DFT results

At the HSE06 hybrid DFT level, AlInHg<sub>2</sub>I<sub>4</sub> [P1, triclinic] (+1.5% equibiaxial strain in (001)) shows a cell volume per atom of 45 Å^3/atom.
At the MEAM (force field) level, Ir (iridium) (-2.25% [111] uniaxial strain) shows a cell volume per atom of 14 Å^3/atom. As measured, unstrained Ir (Fm-3m) has a volume of 14.15 Å³/atom (diffraction).
According to r2SCAN meta-GGA, BaNiF<sub>6</sub> (barium hexafluoronickelate(IV)) [R-3, rhombohedral] (remark: without LO-TO splitting) has a highest phonon wavenumber at q = 0 (without LO–TO splitting) of 675 1/cm.
According to r²SCAN+SOC, LaAcK<sub>2</sub>Se<sub>4</sub> [P2/m, monoclinic] has a computed smallest valence-to-conduction band gap at the same k-point of 2.623 eV.
According to GGA-PBEsol, CoAgSn4 [P4/mmm] (on the lattice of CoCuSn4) has a lowest optical-branch frequency at the BZ center (negative for an imaginary mode) of 79.46 1/cm.
According to r²SCAN+rVV10, CuCo [Pm-3m, cubic] has a formation energy from the elements of 0.3 eV per atom.
At the r²SCAN-L level, InNb<sub>4</sub>C<sub>2</sub>Se [P-6m2, hexagonal] shows a density of states N(E) averaged over approximately E<sub>F</sub> ± 0.2 eV of 0.426 states/eV per atom.
According to HSE06 hybrid DFT, 1T-SiTe2 [P-3m1] (+2.4% biaxial strain in the (0001) plane) has a density of states N(E) averaged over approximately E<sub>F</sub> ± 0.2 eV of 0.341 states/eV per atom and a mean magnitude of the group velocity on the Fermi surface of 4.019 10⁵ m/s.
According to r2SCAN meta-GGA, Li<sub>2</sub>NaAs [R3m, rhombohedral] (remark: doubtful) has a hole conductivity effective mass (directional harmonic mean) of 0.384 m_0.
According to PET-OMat-S (machine-learned potential), Rh2PtGa [P4/mmm] (on the lattice of Rh2PtSn) (remark: without LO-TO splitting) has a highest phonon wavenumber at q = 0 (without LO–TO splitting) of 161 1/cm.
According to mBEEF, MoV2N [C2/m] has a density of states N(E) averaged over approximately E<sub>F</sub> ± 0.2 eV of 0.682 states/eV per atom and a mean magnitude of the group velocity on the Fermi surface of 3.904 10⁵ m/s.
At the r²SCAN+rVV10 level, NiLaCa<sub>2</sub>Sr [P4/mmm, tetragonal] shows a density of states N(E) averaged over approximately E<sub>F</sub> ± 0.2 eV of 0.708 states/eV per atom.
According to r²SCAN+SOC, Zn<sub>2</sub>Cd<sub>2</sub>SrBa [P-3m1, trigonal] (remark: doubtful) has a density of states N(E) averaged over approximately E<sub>F</sub> ± 0.2 eV of 0.805 states/eV per atom.
At the r²SCAN+SOC level, InSc<sub>2</sub>N<sub>3</sub> [Cmcm, orthorhombic] (remark: doubtful: it includes the strain energy of another functional's geometry) shows a formation energy from the elements of -1.4 eV per atom.
At the rMS-RPBEl level, Al<sub>3</sub>MoSc<sub>2</sub> [R-3m, rhombohedral] shows a formation energy from the elements of -0.4 eV per atom.
At the r2SCAN meta-GGA level, InZr<sub>3</sub> [Pmmm, orthorhombic] (remark: doubtful) shows a mean magnitude of the group velocity on the Fermi surface of 2.588 10⁵ m/s.
At the PBEsol+DMFT level, SnPtPd<sub>2</sub> [P4/mmm, tetragonal] (-1.5% equibiaxial strain in (001)) shows a computed band-gap energy of 0.0 eV.
At the HSE06 hybrid DFT level, Li2PtSn [F-43m] shows a lowest optical-branch frequency at the BZ center (negative for an imaginary mode) of 134.3 1/cm.
At the PET-OMat-S (machine-learned potential) level, CoIrW<sub>2</sub> [Pmmm, orthorhombic] shows a polycrystalline shear modulus in the Voigt-Reuss-Hill approximation of 119.3 GPa, an E<sub>Hill</sub> of 314.4 GPa, a VRH Poisson's ratio of 0.318, a speed of sound (longitudinal, polycrystalline) of 4.979 km/s, a v<sub>t</sub> (polycrystal) of 2.575 km/s and an elastic-constant Debye temperature T<sub>D</sub> of 353.8 K.
According to r2SCAN meta-GGA, ThLaN<sub>2</sub>I [P2<sub>1</sub>/m, monoclinic] (pressurized to 3 GPa) has a cell volume per atom of 25 Å^3/atom.
At the LAK level, wurtz-stannite GaCd<sub>2</sub>AgSe<sub>4</sub> (remark: doubtful: it includes the strain energy of another functional's geometry) shows a formation energy from the elements of -0.7 eV per atom.
According to r2SCAN meta-GGA, Zn<sub>3</sub>Au<sub>2</sub>Cu [P4/mmm, tetragonal] has a theoretical density of 12.41 g/cm^3, a mean nearest-neighbor separation of 2.640 Å, an a-axis lattice constant of 3.092 Å, a c lattice constant of 9.145 Å and a ⟨d<sub>NN</sub>⟩ (Cu site, 8-fold coordination) of 2.561 Å.
According to DFT-LDA, MgCd<sub>4</sub>Se<sub>4</sub>Te [Imm2, orthorhombic] (remark: doubtful: it includes the strain energy of another functional's geometry) has a formation energy from the elements of -0.6 eV per atom.
According to HSE06 hybrid DFT, Pt<sub>4</sub>CdSc [F-43m, cubic] has a density of states N(E) averaged over approximately E<sub>F</sub> ± 0.2 eV of 0.332 states/eV per atom, a polycrystalline shear modulus in the Voigt-Reuss-Hill approximation of 61.91 GPa, an E<sub>Hill</sub> of 167.5 GPa, a stiffness matrix element C11 of 247.1 GPa, a stiffness matrix element C12 of 160.9 GPa and a stiffness matrix element C44 of 78.93 GPa.